First-principles data

compound, symmetry, theory, remark, result, measured
tetragonal CeC2, I4/mmm, vdW-DF2, -, cell parameter a 3.947 Å; cell parameter along the c axis 6.547 Å, "a = 3.878, c = 6.473 Å (tetragonal)"
PrFe4P12, Im-3, r²SCAN+D4, -, cell parameter a 7.772 Å, a = 7.815 Å (filled skutterudite)
Heusler Co₂TiSi, -, r²SCAN, -, cell parameter a 5.714 Å, a = 5.729 Å (powder X-ray diffraction)
rhombohedral indium trifluoride, "R3̄c, No. 167", BEEF-vdW, -, cell parameter a 5.456 Å; cell parameter along the c axis 14.772 Å, "a = 5.419, c = 14.43 Å (VF3 type)"
orthorhombic iron disilicide, "Cmce, No. 64", HSEsol, -, cell parameter a 9.717 Å; lattice parameter b 7.612 Å; cell parameter along the c axis 7.680 Å, "a = 9.877, b = 7.8, c = 7.832 Å (300 K, neutron powder diffraction, on the paper's own axes)"
tetragonal yttrium tetraboride, "P4/mbm, No. 127", r²SCAN+rVV10, -, cell parameter a 7.095 Å; cell parameter along the c axis 4.011 Å, "a = 7.09, c = 4.01 Å (tetragonal D1e)"
monoclinic copper germanium sulphide, -, vdW-DF3-opt2, -, "cell parameter a 6.444 Å; lattice parameter b 11.244 Å; cell parameter along the c axis 6.482 Å; ∠(a, c) 109.07 degrees", a = 5.3 Å (on the paper's own axes)
trigonal palladium thiophosphate, "P3̄m1, No. 164", r²SCAN, -, cell parameter a 7.071 Å; cell parameter along the c axis 7.313 Å, "a = 6.836, c = 7.239 Å (diffraction)"
cubic GdIr₂, "Fd3̄m, No. 227", GGA-PBE, -, cell parameter a 7.608 Å, a = 7.55 Å (C15 Cu2Mg type)
barium gadolinium niobate double perovskite, "I4/m, No. 87", GGA-PBE, -, cell parameter a 6.023 Å; cell parameter along the c axis 8.610 Å, "a = 5.994, c = 8.511 Å (tetragonal)"
Mo2S3, P21/m, HSE06+D3, -, "cell parameter a 5.975 Å; lattice parameter b 3.145 Å; cell parameter along the c axis 8.508 Å; ∠(a, c) 102.23 degrees", -
Mn5Si3-type Y₅Si₃, -, r²SCAN+rVV10, -, cell parameter a 8.438 Å; cell parameter along the c axis 6.371 Å, "a = 8.403, c = 6.303 Å (Mn5Si3 type)"
β-iron(II) sulphate, -, r²SCAN+D3, D3 may have made this false, cell parameter a 8.701 Å; lattice parameter b 6.733 Å; cell parameter along the c axis 4.770 Å, "a = 8.704, b = 6.801, c = 4.787 Å (293 K, diffraction, on the paper's own axes)"
cubic holmium(III) nitride, "Fm3̄m, No. 225", OFR2, -, cell parameter a 4.832 Å, a = 4.874 Å (NaCl type)
tetragonal trizinc diphosphide, -, r²SCAN+D3, -, cell parameter a 7.978 Å; cell parameter along the c axis 11.257 Å, "a = 8.113, c = 11.473 Å (tetragonal)"
chalcopyrite manganese germanium diarsenide, -, RPBE, -, cell parameter a 5.893 Å; cell parameter along the c axis 11.300 Å, -
wurtzite AlN, P63mc, AM05, -, cell parameter a 3.114 Å; cell parameter along the c axis 4.983 Å, "a = 3.11, c = 4.98 Å (2H)"
CsCl-type ScPt, -, HSE06+D3, -, cell parameter a 3.231 Å, a = 3.268 Å (CsCl type)
hexagonal SrIn₂As₂, "P6₃/mmc, No. 194", GGA-PBEsol, -, cell parameter a 4.227 Å; cell parameter along the c axis 17.991 Å, "a = 4.222, c = 18.11 Å (hexagonal EuIn2P2 type, single crystal, 200 K, single-crystal X-ray diffraction)"
B2 IrAl, "Pm3̄m, No. 221", HSE, -, cell parameter a 2.984 Å, a = 2.983 Å (CsCl type)
orthorhombic indium sesquitelluride, "Imm2, No. 44", r²SCANh, -, cell parameter a 4.408 Å; lattice parameter b 13.309 Å; cell parameter along the c axis 6.329 Å, -
monoclinic potassium orthotungstate, "C2/m, No. 12", BEEF-vdW, -, "cell parameter a 12.664 Å; lattice parameter b 6.281 Å; cell parameter along the c axis 7.748 Å; ∠(a, c) 116.01 degrees", "a = 12.39, b = 6.105, c = 7.56 Å (crystal structure determination, on the paper's own axes)"
Heusler Ru₂HfSn, -, GGA-PBE, -, cell parameter a 6.445 Å, -
delta-NbNi₃, -, B3LYP, -, cell parameter a 4.284 Å; lattice parameter b 5.093 Å; cell parameter along the c axis 4.557 Å, "a = 4.26, b = 5.116, c = 4.565 Å (diffraction, on the paper's own axes)"